[DFT-HSE06] lithium magnesium germanate (Li2MgGeO4) in C2/m: calculated Eg^dir = 5.67 eV [observed: Li2MgGeO4 (orthorhombic Pmn2_1, Pmn21): band gap = 5.47 eV (powder, 300 K, diffuse reflectance spectroscopy)]
[r²SCAN+rVV10] Zn2Te3O8 in C2/c: formation energy from the elements = -1.33 eV per atom [observed: formation enthalpy = -1722 kJ/mol (powder, 298.15 K, acid-solution calorimetry in 5 N HCl)]
[DFT-r2SCAN] Nb2Pd in I4/mmm: solar-weighted absorptance of a planar surface = 34 %, plasmonic quality factor −ε1/ε2 at 633 nm = 0.14, reflectance (633 nm) = 63 %, luminous transmittance in daylight (10 nm film) = 16 %, absolute reflectance anisotropy between polarizations at 633 nm = 5 points, mean interband contribution to Im ε between 800 and 2500 nm = 59.2
[time-dependent LDA] Cs2MgBeCl6 in Fm-3m: main EELS peak energy (TDDFT) = 22.3 eV